First-principles data

| formula | symmetry | system | method | remark | atomic volume [Å³ per atom] | experiment |
|---|---|---|---|---|---|---|
| kesterite CZTSe | I-4 | uniaxial [100] strain of -1% | vdW-DF2 | - | 26.3 | unstrained Cu2ZnSnSe4 (I-42m): volume 22.93 Å³/atom (diffraction) |
| Ga6AlPSb6 | Imm2 | - | DFT-PBEsol | - | 27.2 | - |
| HfZr2SiC4 | P3m1 | at 5 GPa | DFT-PBEsol | - | 14.1 | - |
| Mg8SnSi3O16 | Pm | - | rigid-ion Morse (force field) | - | 10.9 | - |
| C6H10N4O | P-1 | 1 GPa | rVV10 | - | 8.7 | C6H10N4O (P-1) at ambient pressure: volume 10.34 Å³/atom (123 K, diffraction) |
| TiMoAuAl5 | Pmm2 | - | r²SCAN-L | - | 15.4 | - |
| FeGe2C6P6 | P-31m | - | rVV10 | - | 20.1 | - |
| Cs2CrBr6 | Fm-3m | - | PET-OMat-S (machine-learned potential) | - | 36.6 | - |
| Nb2MoReSe8 | P3m1 | -2% biaxial strain in the (0001) plane | GFN1-xTB (tight binding) | doubtful: it relaxed to a cell whose proportions differ from the given one's by over 8% | 17.9 | - |
| Hf2ZrTiN4 | C2/m | - | MACE-MPA-0 (machine-learned potential) | - | 11.4 | - |
| Pd3TaTeSe7 | Pm | - | r²SCAN+D3(BJ) | - | 21.8 | - |
| RbAlBiH | P3m1 | - | HSEsol | - | 27.3 | - |
| zinc telluride | P6422 | -2% biaxial strain parallel to (10-10) | DFT-HSE06 | - | 25.5 | unstrained ZnTe (F-43m): volume 28.08 Å³/atom (diffraction) |
| Ir2Co3PtAl2 | Pmmm | -0.5% biaxial strain in the (001) plane | DFT-r2SCAN | - | 13.1 | - |
| TiSn2Pt2Se10 | P3m1 | uniaxial [1-100] strain of +1.2% | r²SCAN+rVV10 | - | 23.5 | - |
| Ta3Cr2 | I4/mmm | +3.6% biaxial strain in the (001) plane | PET-OMat-S (machine-learned potential) | - | 16.2 | - |
| Mn2Pt2Ni5 | C2/m | - | DFT-PBEsol | - | 12.1 | - |
| NiPtRu6 | P4/nmm | - | DFT-r2SCAN | - | 13.5 | - |
| Mg4SnSiO8 | P3m1 | +1% uniaxial strain along [1-100] | rigid-ion Morse (force field) | - | 11.6 | - |
| LaSiNbO6 | P-31c | - | TM | - | 12.6 | - |
| SbB2NAs2 | Imm2 | 3 GPa | r²SCAN+D3(BJ) | - | 14.6 | - |
| CO2-III | Cmce | +1.5% biaxial strain in the (010) plane | HSE06+D3 | - | 15.5 | unstrained CO2 (Pa-3): volume 14.82 Å³/atom (150 K, diffraction) |
| BaSn7P10 | P1 | - | DFT-PBEsol | - | 25.2 | - |
| SrPdPt2O6 | Cmmm | - | DFT (LDA) | - | 11.9 | - |
| Zr2PtNi3In2 | P-4m2 | - | WC | - | 16.0 | - |
| TaNbNi2Si2 | Pmn21 | 12 GPa | PET-MAD-S 1.6 (machine-learned potential) | - | 12.6 | - |
| Pb4MnSe2Te3 | I4mm | -1.2% biaxial strain parallel to (001) | DFT-r2SCAN | not the ground state | 30.4 | - |
| Pb4CdTe5 | I4/mmm | - | MACE-MPA-0 (machine-learned potential) | - | 34.2 | - |
| Ta7W5 | Cmmm | - | EAM (force field) | - | 17.0 | - |
| Sr2NiO2Cl2 | I4/mmm | opposite spins on successive (110) layers | DFT-PBEsol | - | 17.0 | - |
| Ag2CdSiTe4 | I-42m | - | PET-OMat-S (machine-learned potential) | - | 32.4 | - |
| lithium | I4/mmm | - | AM05 | - | 20.4 | Li (Im-3m): volume 21.61 Å³/atom (293 K, diffraction) |